Simulation summary

DFT-PBEsol predicts that Y2Sc4InN7 (yttrium scandium indium nitride) (I4mm, tetragonal) has a V/N of 12.4 Å³ per atom.
PET-MAD-S 1.6 (machine-learned potential) predicts that TaNbP2 (Cm) (at 12 GPa) has a V/N of 14.9 Å³ per atom.
PET-OMat-S (machine-learned potential) gives Al (Im-3m) a V/N of 17.1 Å³ per atom. Measurements on Al (Fm-3m) find a volume of 16.60 Å³/atom (diffraction).
DFT (LDA) gives stannite Cu2HgSnSe4 a V/N of 23.7 Å³ per atom. Measurements on Cu2HgSnSe4 (I-42m) find a volume of 24.25 Å³/atom (diffraction).